Computed values

Al2BiSbO8 (Immm)
functional: DFT-LDA
volume: 10.5 Å³/atom

ZrPtGa2 intermetallic (No. 63)
functional: r²SCAN
volume: 16.8 Å³/atom

ordered MgS0.5Se0.5 (No. 166)
functional: GGA-PBEsol
volume: 18.8 Å³/atom

Zr3W intermetallic (No. 223)
functional: TM
volume: 20.4 Å³/atom

CsNaMg2Sb2 (P4mm)
functional: PET-MAD-S 1.6 (machine-learned potential)
volume: 34.0 Å³/atom

FeCo2Ni5 intermetallic (No. 10)
functional: GGA-PBEsol
volume: 10.5 Å³/atom

barium zinc germanide (BaZnGe) (No. 63)
functional: r²SCAN+rVV10
volume: 27.2 Å³/atom
measured: BaZnGe (P63/mmc): volume 27.68 Å³/atom (diffraction)

zirconium(IV) telluride (No. 166)
functional: vdW-DF3-opt2
volume: 31.0 Å³/atom

hafnium niobium antimonide (Hf2NbSb) (No. 123)
functional: TPSS
volume: 20.4 Å³/atom

In2AlGaNAs3 (No. 25)
functional: r²SCAN
volume: 22.0 Å³/atom

SrV2PdSe8 (P-3)
functional: GGA-PBEsol
volume: 23.7 Å³/atom

TaVSn2 intermetallic (No. 107), at a pressure of 2 GPa
functional: HSE
volume: 20.3 Å³/atom

RuPSe (No. 14), (001)-plane biaxial strain: +1.5%
functional: BLYP
volume: 18.5 Å³/atom

Cd3Pd3Zn2 intermetallic (No. 71)
functional: PET-MAD-S 1.6 (machine-learned potential)
volume: 16.3 Å³/atom

PbLi2GeS3Se (No. 8), (010)-plane biaxial strain: +1%
functional: r²SCAN
volume: 22.1 Å³/atom

MgAg2SiSe4 (I-4)
functional: HSE
volume: 25.3 Å³/atom

gamma-CuTi (No. 129), (110)-plane biaxial strain: -1.5%
functional: r²SCAN
volume: 13.8 Å³/atom
measured: unstrained CuTi (P4/nmm): volume 14.22 Å³/atom (diffraction)

Ba4BiAsO8 (Cmmm), +1.5% uniaxial strain along [100]
functional: r²SCAN-L
volume: 16.9 Å³/atom

Mg6ZnO7 (I4/mmm), +2.4% biaxial strain in the (110) plane
functional: PET-OMAD-S (machine-learned potential)
volume: 9.7 Å³/atom

Hg5Se4Te (R3m)
functional: r²SCAN-L
volume: 31.6 Å³/atom

BaSrPt2Ni2 intermetallic (No. 44)
functional: HISS+SOC
volume: 18.8 Å³/atom

zirconium tin oxide (ZrSnO4) (No. 65), SL with (m, n) = (1, 1)
functional: PET-MAD-S 1.6 (machine-learned potential)
volume: 12.5 Å³/atom

molybdenum(IV) oxide (No. 225)
functional: HSE
volume: 9.8 Å³/atom
measured: MoO2 (P21/c): volume 10.96 Å³/atom (diffraction)

IrRh2Al3 intermetallic (No. 65)
functional: HSE
volume: 13.2 Å³/atom